According to DFT-PBEsol, Ta (space group Im-3m) has a mass density of 16.96 g/cm^3, a mean distance to the closest neighbouring atom of 2.844 Å, a length of lattice vector a of 3.284 Å and a mean bond length between the Ta site and its 8 nearest neighbours of 2.844 Å. In the lab, it shows a density of 16600 kg/m³ (at STP) and a = 3.3 Å (bcc, 298 K).

At the DFT-PBEsol level, InAl2P2As (space group Imm2) shows a min. optical phonon freq. at Γ (imag. as negative) of 77.05 cm-1.

At the PET-OMat-S (machine-learned potential) level, CaIn2Si2 (space group P4mm) shows a volume of 28.5 Å3/atom.

According to DFT (r2SCAN), Pb2TiSnO6 (space group Pmm2) (remark: doubtful: it includes the strain energy of another functional's geometry) has a formation energy from the elements of -2.13 eV per atom.

At the PBE+U level, NaMnPbO4 (space group Cmcm) shows a volume of 15.8 Å3/atom.

According to MACE-MPA-0 (machine-learned potential), gallium mononitride (space group P-6m2) has a volume of 10.1 Å3/atom. Experiment gives GaN (P63mc) a volume of 11.52 Å³/atom (diffraction).

According to DFT (r2SCAN), a sheet of W2Mo2Se3STe4 (+0.5% biaxial strain in its plane) has a mean distance to the closest neighbouring atom of 2.560 Å, a thickness between the outermost atoms of 3.504 Å, a shortest Te nearest-neighbour distance of 2.710 Å and a longest Te–neighbour distance in the first coordination sphere of 2.724 Å.

At the PBE+D4 level, Zn3HgTe4 (space group Amm2) (Ima2 order) (remark: doubtful: it includes the strain energy of another functional's geometry) shows a formation energy from the elements of -0.31 eV per atom.

According to DFT-PBE, LaFeAl2O6 (space group R32) (remark: not the ground state) has a m_e* of 1.78 m₀.

According to HSE06@PBE, Ga2AlN3 (space group P3m1) (+0.5% isotropic strain within the (0001) plane) has a calculated min. direct gap of 3.408 eV. Measurements on Ga2AlN3 (alloy, P63mc) find a band gap of 4.09 eV (film, photoluminescence peak).

According to DFT-PBE, Fe6PtGe (space group P4/mmm) has a length of lattice vector a of 3.765 Å, a cell length c of 7.035 Å, a mass density of 10.04 g/cm^3, a mean distance to the closest neighbouring atom of 2.557 Å, a shortest Fe nearest-neighbour distance of 2.537 Å and a longest Fe–neighbour distance in the first coordination sphere of 2.662 Å.

At the PET-MAD-S 1.6 (machine-learned potential) level, ZrTiN2 (space group P4/mmm) shows a K_0 of 241 GPa.